Simulation summary

| compound | space group | theory | cell volume per atom [Å^3/atom] | experiment |
|---|---|---|---|---|
| TiV6Mo5 | No. 65 | r2SCAN+rVV10 | 14.3 | - |
| NaYMnWO6 | P21 | r2SCAN+U | 11.9 | - |
| InGa2N3 | No. 36 | r²SCAN | 12.6 | - |
| CrPd2Cu | No. 123 | r²SCAN | 14.0 | - |
| Na3VO4 | No. 121 | r²SCAN | 14.6 | - |
| Hf5Sn3 | No. 193 | r²SCAN | 21.8 | volume = 22.19 Å³/atom (diffraction) |
| CaAl2P2 | No. 194 | r²SCAN | 21.3 | - |
| TcIn | No. 139 | revTPSS | 18.4 | - |